Computed values

N₃TaTi₂ (space group No. 155) was studied in PBEsol, where its V/N equals 9.9 Å3/atom. Within SevenNet-0 (machine-learned potential), ordered Ge₀.₅Sn₂.₅N₄ (space group No. 6) is found to have a Voigt–Reuss–Hill shear modulus of 35.17 GPa, a Young's modulus E in the Hill approximation of 94.54 GPa, a Poisson's ratio (Voigt–Reuss–Hill average) of 0.344, a Vickers hardness (empirical model) of 5.310 GPa, a polycrystalline longitudinal sound velocity of 5.155 km/s and a transverse wave speed cT in a polycrystalline solid of 2.514 km/s. Within revPBE, YSc2AlN4 (space group I4/mmm) is found to have a me* of 0.27 m0. Within PBE, a two-dimensional crystal of NbReS₄ is found to have a CBM depth below vacuum of 4.51 eV. ordered Hf₀.₂₅Zr₀.₇₅O₂ (space group No. 6) was studied in HSE06, where its calculated band-gap energy equals 6.01 eV. Within PBEsol, B₂O₇Sc₂Sr (space group No. 155) is found to have a calculated band-gap energy of 4.52 eV. Within PET-OMat-S (machine-learned potential), Cu₂GaInO₄ (space group No. 164) (+2.4% biaxial strain parallel to (101̄0), zero out-of-plane strain) is found to have an E_strain of 15.39 meV atom⁻¹ and a direction-averaged in-plane stress σip (positive for tension) of 7.553 GPa. cubic Na₂S was studied in HSE03, where its calculated band-gap energy equals 3.33 eV. In experiments on unstrained CoFeNiPt (alloy, Fm-3m), the saturation moment per atom is 1.452 μB (50 K, isothermal magnetization). CoFeNiPt (space group No. 47) (+1.6% strain applied along the [001] axis) was studied in PBE, where its net spin moment equals 1.38 Bohr magnetons per atom. Within PBEsol, Co₂Fe₄NiPt (space group No. 38) (uniaxial ε_[100] = -3.6%, ε⊥ = 0) is found to have a net spin moment of 1.83 Bohr magnetons per atom. Within MACE-MPA-0 (machine-learned potential), NiPd₂PtSi₄ (space group No. 6) (+1% strain applied along the [100] axis) is found to have an E_strain of 0.756 meV atom⁻¹ and a uniaxial stress (+ tensile, − compressive) of 1.703 GPa. Within PBE, CdO₆Si₂Zn (space group No. 146) is found to have a calculated band-gap energy of 3.06 eV. C₃Ta₂V (space group No. 139) was studied in PBE, where its crystallographic density Dx equals 11.66 g/cc, its average nearest-neighbor distance equals 2.155 Å, its lattice parameter along the a axis equals 3.109 Å, its c lattice constant equals 13.23 Å and its average V-site bond length (6 nearest neighbors) equals 2.193 Å. A sheet of InGaSe2 (+0.75% biaxial strain in its plane) was studied in MACE-MPA-0 (machine-learned potential), where its E_strain equals 0.937 meV atom⁻¹ and its average in-plane stress σ2D (+ tensile, − compressive) equals 0.570 N/m. Within PBE, AlGa₅N₆ (space group No. 157) (-0.75% equibiaxial strain in (0001)) (remark: without LO-TO splitting) is found to have a highest optical phonon frequency at Γ of 683 1/cm. MoPdSi₃W (space group No. 38) was studied in PBEsol, where its ΔEf equals -0.14 eV atom⁻¹.